First-principles data

1. NiO (P42/mmc): HSE06 theoretical E_gap 2.31 eV [lab value: NiO (rocksalt (cubic), Fm-3m): band gap = 4.0 eV]
2. tin(IV) sulfide (#227): HSE06 theoretical E_gap 2.08 eV [lab value: SnS2 (hexagonal, P-3m1): band gap = 2.3 eV]
3. NbFeCo4 (#216): PBEsol+DMFT theoretical E_gap 0.00 eV
4. tin antimonide (#51), periodic 1/1 multilayer: HSE06 theoretical E_gap 0.00 eV [lab value: SnSb (alloy, R-3m): band gap = 0 eV (metallic, no gap)]
5. Zn2HfSnO6 (R3), 2 + 2 superlattice: Hartree-Fock theoretical E_gap 13.29 eV
6. Sc3TiNiPt (#123), periodic 1/1 multilayer: r²SCAN (remark: doubtful: the cell isn't fully relaxed) theoretical E_gap 0.00 eV
7. rutile tungsten(IV) oxide: HSE06 theoretical E_gap 0.00 eV
8. muriate of potash: GW (G₀W₀@HSE06) theoretical E_gap 8.41 eV [lab value: band gap = 8.5 eV]
9. ZnSnAsP (I212121), 1 + 1 superlattice: PBEsol theoretical E_gap 0.31 eV
10. CuPt-ordered InGaAs2 (#160): HSE06 theoretical E_gap 0.47 eV [lab value: Ga0.5In0.5As (alloy, F-43m): band gap = 0.81 eV]
11. V3Mo3Si2 (R32), 1 + 1 superlattice: PBEsol theoretical E_gap 0.00 eV
12. W2SiGe3 (#38): r²SCAN theoretical E_gap 0.00 eV